DFT results

vdW-DF-cx gives CdCl2-type CoCl2 (space group R-3m) an a of 3.454 Å and a c of 17.315 Å. When it is measured, a = 3.544 Å (CdCl2 type). r²SCAN+rVV10 predicts that hexagonal Ta4AlC3 (space group No. 194) has an a of 3.119 Å and a c of 24.125 Å. As measured, it has a = 3.11, c = 24.12 Å (α (413 MAX phase)). PBEsol gives cassiterite (SnO2) an a of 4.769 Å and a c of 3.212 Å. In experiments on it, a = 4.737, c = 3.186 Å (rutile, 298 K). HSEsol predicts that RbH2PO4 (space group I-42d) has an a of 7.546 Å and a c of 7.202 Å. When it is measured, a = 7.607, c = 7.299 Å (neutron diffraction). r²SCAN0 predicts that K3SmAs2S8 (space group C2/c) has an a of 10.442 Å, a lattice constant b of 19.007 Å, a c of 8.909 Å and an interaxial angle β of 117.20 degrees. r²SCAN+D3 predicts that calcite-type GaBO3 (space group No. 167) has an a of 4.567 Å and a c of 14.148 Å. Measurements on GaBO3 (R-3c) find a = 4.566, c = 14.176 Å (single crystal, 100 K, single-crystal X-ray diffraction). HSE06 gives InNbO4 (space group P2/c) an a of 4.844 Å, a lattice constant b of 5.791 Å, a c of 5.140 Å and an interaxial angle β of 91.10 degrees. As measured, it has a = 4.843, b = 5.771, c = 5.149 Å (powder X-ray diffraction at ambient conditions, on the paper's own axes). HSE06 predicts that B1 AgBr has an a of 5.838 Å. In experiments on it, a = 5.77 Å (fcc). rVV10 gives monoclinic CrP4 (space group No. 15) an a of 5.253 Å, a lattice constant b of 10.870 Å, a c of 5.845 Å and an interaxial angle β of 110.78 degrees. Experiment gives CrP4 (C2/c) a = 5.192, b = 10.761, c = 5.77 Å (powder X-ray diffraction, on the paper's own axes). optB88-vdW predicts that Cu3Mg(OH)6Cl2 (space group P-3m1) has an a of 6.267 Å and a c of 5.755 Å. Measurements on it find a = 6.273, c = 5.747 Å (293 K, diffraction). vdW-DF-cx gives lacunar spinel GaNb4S8 an a of 9.943 Å. When it is measured, a = 9.987 Å (50 K, diffraction). BLYP predicts that Ca2ZnSi2O7 (space group P-421m) has an a of 7.963 Å and a c of 5.104 Å. In experiments on it, a = 7.827, c = 5.014 Å (hardystonite). HSEsol gives orthorhombic CrB an a of 2.871 Å, a lattice constant b of 7.797 Å and a c of 2.911 Å. Measurements on CrB (Cmcm) find a = 2.978, b = 7.87, c = 2.935 Å (on the paper's own axes). OFR2 predicts that CsCl-type TlI (space group Pm-3m) has an a of 4.164 Å. Experimentally, it has a = 4.211 Å (high-temperature cubic, powder, 293 K, metastable at room temperature, X-ray diffraction). r²SCAN+rVV10 predicts that cubic Ni2ZrAl (space group No. 225) has an a of 6.068 Å. As measured, it has a = 6.12 Å. rVV10 predicts that Ta2AlC MAX phase (space group No. 194) has an a of 3.107 Å and a c of 14.007 Å. Measurements on Ta2AlC (P63/mmc) find a = 3.07, c = 13.8 Å (MAX phase). vdW-DF3-opt2 predicts that cubic Sr(NO3)2 (space group No. 205) has an a of 7.733 Å. Measurements on it find a = 7.83 Å (G2_1 type, cubic). BEEF-vdW gives orthorhombic Cs2ZnGe3Te8 (space group No. 19) an a of 8.390 Å, a lattice constant b of 14.112 Å and a c of 19.325 Å. In the lab, Cs2ZnGe3Te8 (P212121) shows a = 8.134, b = 13.114, c = 18.826 Å (293 K, diffraction, on the paper's own axes). RPBE gives hcp Gd (space group P63/mmc) an a of 3.707 Å and a c of 5.946 Å. Experimentally, Gd (P63/mmc) has a = 3.636, c = 5.782 Å (α, hcp, 298 K). RPBE gives orthorhombic BaSn2S5 (space group No. 56) an a of 6.812 Å, a lattice constant b of 10.980 Å and a c of 12.290 Å. As measured, it has a = 6.674, b = 10.607, c = 11.394 Å (293 K, diffraction, on the paper's own axes). r²SCANh gives B2 HfRu (space group Pm-3m) an a of 3.228 Å. Experiment gives it a = 3.225 Å (diffraction). revPBE predicts that BaEr2ZnO5 (space group Pnma) has an a of 12.409 Å, a lattice constant b of 5.747 Å and a c of 7.144 Å. Measurements on BaEr2ZnO5 (Pnma) find a = 12.298, b = 5.694, c = 7.045 Å (diffraction, on the paper's own axes). vdW-DF-cx gives tetragonal MnGeP2 (space group No. 122) an a of 5.490 Å and a c of 10.436 Å. RPBE predicts that A15 Mo3Al (space group Pm-3n) has an a of 4.991 Å. When Mo3Al (Pm-3n) is measured, a = 4.95 Å (A15).